Simulation summary

| crystal | space group | case | theory | remark | result | measured |
|---|---|---|---|---|---|---|
| PbAu | P63/mmc | - | linear response in PBEsol | - | λ 0.49 | - |
| ZrGe | Cmcm | element: Ge | PBEsol, harmonic | - | one-dimensional root mean square displacement of germanium atoms at 298 K (PBEsol) 0.072 Å | - |
| GaO2H | R3m | - | r2SCAN+D4 | - | atomic volume 8.7 Å^3/atom | GaO2H (Pnma): volume = 8.21 Å³/atom (303 K, diffraction) |
| YPtSi3 | I4mm | - | PBEsol | - | computed energy band gap 0.00 eV | - |
| Zn7Ru4Y3 | Immm | - | r2SCAN | - | formation enthalpy -0.26 eV/atom | - |
| stannite-type CoCu2SiS4 | - | - | LDA | - | TD-DFT optical penetration depth δ_p at λ = 30.4 nm 55.7 nm; TD-DFT optical penetration depth δ_p at λ = 58.4 nm 13.5 nm; reflectivity at 30.4 nm (TDDFT) 0.27 %; reflectivity at 58.4 nm (TDDFT) 11.4 %; attenuation length at λ = 30.4 nm normalized to its value at λ = 58.4 nm 4.1 | - |
| anti-Ruddlesden–Popper Ba4As2O | I4/mmm | - | r2SCAN | - | average effective mass of the heavier carrier 0.48 m_0 | - |
| Ga4YbLi | P-6m2 | - | PBEsol, quasi-harmonic to first order | - | PBEsol coefficient of linear thermal expansion (CLTE) at 300 K, averaged over the three axes 17.1 ppm/°C; average α_L (PBEsol, 300–1000 K) 18.0 ppm/°C; PBEsol Grüneisen parameter γ at 300 K 1.34; thermal pressure coefficient αK_T at 300 K (PBEsol) 2.96 MPa/K | - |
| NbCl4 | C2/m | - | strained cells' levels (r2SCAN, without spin-orbit coupling) | - | valence-band deformation potential 1.3 eV | - |
| TaPbS2 | P63/mmc | - | r2SCAN | - | minimum plasma frequency over all directions 2.72 eV; plasma frequency maximized over polarization directions 5.12 eV; rms Fermi velocity 7.50 10⁵ m/s; ρλ figure of merit 22.3 10⁻¹⁶ Ω m²; ρ_0λ along the optimal transport axis 17.6 10⁻¹⁶ Ω m²; resistivity scaling figure of merit ρ_0 × λ (worst axis) 48.3 10⁻¹⁶ Ω m² | - |
| tetragonal double perovskite WZnSr2O6 | - | - | r2SCAN | - | electron density-of-states effective mass 3.92 m_0; m*_e along the lightest axis 1.41 m_0; m*_e along the heaviest axis 2.65 m_0; splitting between the lowest and next conduction bands at the conduction band minimum 0.66 eV; density of states effective mass of holes m_dh 6.05 m_0; hole effective mass in the lightest direction 0.90 m_0 | - |
| SnMgLi2Te4 | I-42m | - | r2SCAN+rVV10 | - | magnetic moment 0.00 μB per atom | - |
| ZnNaP | P213 | - | r2SCAN+rVV10 | - | static k value 12.5 | - |
| PdSCl2 | P-1 | - | r2SCAN+rVV10, averaged at 300 K | - | avg. m_h* 3.43 m_0 | - |
| Cu2Ca | P6/mmm | - | r2SCAN | - | theoretical density 4.79 g cm⁻³; E_hull (compound itself excluded from the hull) 41 meV atom⁻¹; E_coh 3.36 eV/atom; total density of states (TDOS) at E_F 0.39 per eV per atom | - |
| K3PS4 | Pnma | - | r2SCAN+rVV10 | - | elastic shear modulus 11.8 GPa; tensile modulus 30.2 GPa | - |
| LiZnAsO4·H2O | Pna21 | - | HSE06 | - | computed energy band gap 5.36 eV | - |
| IrLuSi | Pnma | wavelength: 633, thickness: 10 | PBE | - | CIE 1976 a,b chroma 4; flat-surface absorptance averaged over the solar spectrum 52 %; luminous transmittance in daylight (10 nm film) 26 %; photon-energy span of the hyperbolic band 0.00 eV; difference in %R between polarizations (λ = 633 nm) 3 points | - |
| AcNaPo2 | I41/amd | - | HSE06 | - | atomic volume 39.6 Å^3/atom | - |
| Zr2CSe MAX phase | - | - | PBEsol | - | constant-volume pressure rise per kelvin at 300 K from DFT-PBEsol 3.32 MPa/K; absolute value of the mean linear thermal expansion coefficient at 300 K (PBEsol) 6.8 ppm/°C | - |
| Sn4NiSr | Cmcm | - | r2SCAN, from the Fermi surface | - | mean intraband plasma frequency 4.71 eV | - |
| IrPtBa2N2 | C2/m | - | r2SCAN | the magnetic order is undecided | largest atomic magnetic moment 0.12 μB; saturation magnetization 0.02 T; absolute spin polarisation at the Fermi level 4 %; energy gain of the FM state over the most stable alternative spin configuration 0.0 meV per magnetic atom | - |
| LuScNi2B8 | Amm2 | - | r2SCAN | - | magnetic moment 0.00 μB per atom | - |
| PdNb9 | R-3m | wavelength: 633, thickness: 10 | r2SCAN | - | average 400–700 nm optical absorption per particle volume for a small spherical nanoparticle in water 12.7 μm² per μm³; average 700–1350 nm optical absorption per particle volume for a small spherical nanoparticle in water 2.6 μm² per μm³; imaginary part of the interband dielectric function averaged over 800–2500 nm 78.8 | - |
| SrSeBr | P21/c | - | vdW-DF-cx | - | theoretical density 4.90 g cm⁻³; E_hull (compound itself excluded from the hull) -4 meV atom⁻¹ | - |
| CsAsS2O8 | P1 | - | DD-RSH-CAM with spin-orbit coupling | - | computed DD-RSH-CAM direct–fundamental gap difference E_g,dir − E_g 0.04 eV | - |
| ordered PdHg0.5Zn0.5 | P4/mmm | - | PBEsol | - | atomic volume 15.3 Å^3/atom | - |
| HgO2 | C2/m | - | rev-vdW-DF2 | - | formation enthalpy -0.02 eV/atom | - |
| Heusler SnNi2Lu | Fm-3m | - | r2SCAN | - | theoretical density 10.70 g cm⁻³; E_hull (compound itself excluded from the hull) 40 meV atom⁻¹; E_coh 4.70 eV/atom; total density of states (TDOS) at E_F 0.59 per eV per atom | - |
| PbMgNa | P-62m | - | PBE | - | atomic volume 26.9 Å^3/atom | - |
| LuSeS | P4/nmm | - | vdW-DF3-opt2 | - | theoretical density 7.85 g cm⁻³; E_hull (compound itself excluded from the hull) 58 meV atom⁻¹; total density of states (TDOS) at E_F 0.17 per eV per atom | - |
| KI5O13 | C2 | - | PBEsol | - | formation enthalpy -0.47 eV/atom | - |